DFT results

According to DFT (PBE), neutral O$_\text{i}$ in monoclinic lead tungstate (C2/c) (24-atom simulation cell) has a calculated maximum gap around the Fermi energy of 1.859 eV and a calculated electronic gap between occupied and empty levels of 0.662 eV. Experiment gives undoped PbWO4 (I41/a) a band gap of 4.7 eV (thermoluminescence and photocurrent).
According to DFT (PBE), monoclinic zinc sulfide (Cm) has a calculated maximum gap around the Fermi energy of 2.033 eV and a calculated electronic gap between occupied and empty levels of 2.033 eV. Experiment gives ZnS (phase not stated) a band gap of 3.6 eV (bulk).
At the DFT-LDA level, neutral V$_\text{O}$ in α-quartz silica (27-atom simulation cell) shows a calculated maximum gap around the Fermi energy of 5.178 eV and a calculated electronic gap between occupied and empty levels of 5.178 eV. In the lab, undoped SiO2 (quartz, P3121) shows a band gap of 9.0 eV (approximate).
At the DFT (PBE) level, I$_\text{Te}$ (site 2 of 3) in trigonal WMoSeTe$_3$ (P3m1) (1 of 12 replaced) shows a calculated maximum gap around the Fermi energy of 0.474 eV and a calculated electronic gap between occupied and empty levels of 0.000 eV.
According to hybrid DFT (HSE06), Pb substituting for Sc in a sheet of ScSbTe3 (1 in 4) has a calculated maximum gap around the Fermi energy of 0.908 eV and a calculated electronic gap between occupied and empty levels of 0.000 eV.
According to DFT (PBEsol), rhombohedral cadmium hafnate (R3c) has a calculated maximum gap around the Fermi energy of 2.421 eV and a calculated electronic gap between occupied and empty levels of 2.421 eV.
According to HSE06+D3(BJ), trigonal Cd$_3$HgSe$_2$Te$_2$ (P3m1) has a calculated maximum gap around the Fermi energy of 0.646 eV and a calculated electronic gap between occupied and empty levels of 0.646 eV.
According to HSE06@PBE, C substituting for N (site 2 of 4) in Al2TaNbN4O2 (P1) (25% C) (remark: doubtful) has a calculated maximum gap around the Fermi energy of 2.145 eV.